Ga2Ca (space group Fd-3m); DFT-r2SCAN; mean atomic volume 20.4 Å³/atom
GeSiO4 (space group P2_1), +0.75% shear strain between [001] and [010]; DFT-PBE; calculated band gap 4.00 eV
lead tetrafluoride (space group I4/mmm); PBE+D3(BJ); lowest optical phonon frequency at Γ (imaginary shown as negative) 108.7 cm^-1; mean high-frequency relative permittivity 3.016; zero-frequency electronic refractive index (directional average) 1.737
Hg8S3Se3Te2 (space group P3m1); DFT-PBE; mean atomic volume 30.8 Å³/atom
ZrMoS4 (space group P-6m2), -1.5% uniaxial strain along [11-20]; PBE+D3(BJ) (remark: doubtful); density of electronic states g(E) within roughly 0.2 eV on either side of the Fermi level 0.154 states/eV per atom
GaInAl2O6 (space group R3), -0.8% uniaxial strain along [11-20]; DFT-PBEsol; effective mass of electrons 0.31 mₑ
BeCd2SSe2 (space group I-4m2); DFT-PBE; hole effective mass (harmonic mean over directions) 0.290 mₑ; polycrystalline shear modulus in the Voigt-Reuss-Hill approximation 22.79 GPa; Hill Young's modulus EH 60.19 GPa; c11 88.45 GPa; c12 27.45 GPa
lead selenide, two-dimensional (2D) nanosheet, +0.5% uniaxial strain in its plane, at right angles to a shortest lattice vector; DFT-PBEsol (remark: without LO-TO splitting); highest Γ-point phonon frequency 171 cm^-1
SnSi5 (space group P3m1), +1.2% biaxial strain in the (0001) plane; DFT-HSE06; calculated min. direct gap 0.964 eV
ZrSi (space group P63/mmc), +0.8% biaxial strain in the (0001) plane; DFT-PBE (remark: doubtful: the k-mesh, or the interpolation on it, may be too coarse); density of electronic states g(E) within roughly 0.2 eV on either side of the Fermi level 0.350 states/eV per atom; average electron speed at the Fermi level 4.120 10⁵ m/s
VSe2, sheet, +1.5% biaxial strain in its plane; DFT-PBE (remark: not the ground state); spin polarization near EF -4.37 %; largest single-site spin moment (m_max) 0.811 Bohr magnetons; elastic strain energy 3.056 meV per atom; mean in-plane 2D stress (positive = tensile) 1.011 N/m
FeMgKF6 (space group Imma); PBE+U; mean atomic volume 15.6 Å³/atom
antimony tetroxide (space group Fm-3m); DFT-PBE; calculated band gap 0.00 eV [measured: SbO2 (phase not stated): optical gap = 2.95 eV (UV spectroscopy)]
ZrSnS2Se2 (space group Cm), -2.4% biaxial strain in the (100) plane; DFT-PBE; calculated band gap 0.00 eV
Sr2RuNbO6 (space group I4/m); revPBE; formation energy -2.47 eV/atom
HfZrO4 (space group P-4m2), +2.4% uniaxial strain along [110]; PET-OMat-S (machine-learned potential); mean atomic volume 11.6 Å³/atom
Al2AsSb (space group P-4m2); DFT-PBEsol; c13 46.63 GPa; c33 92.38 GPa; c44 42.46 GPa
NiRuNb2Si2 (space group R-3m); MACE-MPA-0 (machine-learned potential); B0 131 GPa
molybdenum sulfide selenide (space group C2/m); PBE+D3(BJ) (remark: doubtful); effective mass of electrons 0.55 mₑ
Cr3MnLi2O8 (space group P6_3mc), on the lattice of Li2MnV3O8; DFT-PBEsol; density of electronic states g(E) within roughly 0.4 eV on either side of the Fermi level 0.367 states/eV per atom; spin polarization near EF 98.71 %; largest single-site spin moment (m_max) 3.371 Bohr magnetons
copper(II) selenide (space group F-43m); rev-vdW-DF2; density of electronic states g(E) within roughly 0.2 eV on either side of the Fermi level 0.822 states/eV per atom; average electron speed at the Fermi level 5.222 10⁵ m/s; relative energy E_rel (reference: P63/mmc structure) -0.29 meV per atom
MoVS5 (space group I4mm); DFT-PBE; formation energy -0.24 eV/atom
Cd3HgS4 (space group P-43m), on the lattice of Cd3HgSe4; Stillinger-Weber (force field); vL (polycrystal) 4.215 km s⁻¹; isotropic aggregate VS 2.553 km s⁻¹; θD^el 277.4 K
Ru3LaSi2 (space group P6/mmm), +3% uniaxial strain along [0001]; DFT-PBE; lowest optical phonon frequency at Γ (imaginary shown as negative) -55.03 cm^-1
4H-silicon carbide, +3.6% biaxial strain in the (0001) plane, other dimensions held; DFT-PBE; calculated band gap 2.00 eV [measured: unstrained SiC (4H polytype, P63mc): band gap = 3.26 eV]
Hg2TeS (space group R-3m), on the lattice of In2TeS; DFT-PBEsol; mean nearest-neighbour distance 2.888 angstrom; mean Hg-site bond distance (CN = 6) 2.933 angstrom
GaPI (space group P-3m1); PBE+D3(BJ); formation energy -0.01 eV/atom
WMo3S8 (space group Imm2); PET-OMat-S+D3(BJ) (machine-learned potential); polycrystalline shear modulus in the Voigt-Reuss-Hill approximation 37.01 GPa; Hill Young's modulus EH 92.15 GPa; Poisson's ratio (Hill) 0.245
Ag3HfC (space group Pm-3m); revPBE+SOC; density of electronic states g(E) within roughly 0.2 eV on either side of the Fermi level 0.913 states/eV per atom
Pb3Sn (space group C2/m); DFT-r2SCAN (remark: without LO-TO splitting); highest Γ-point phonon frequency 89 cm^-1
InSc6YN8 (space group Pmm2); MACE-MPA-0 (machine-learned potential); lowest optical phonon frequency at Γ (imaginary shown as negative) 90.13 cm^-1
SbNbO4 (space group Cmmm), at 4 GPa; DFT-PBEsol; mean atomic volume 13.0 Å³/atom [measured: SbNbO4 (Pna21) at ambient pressure: volume = 13.47 Å³/atom (diffraction)]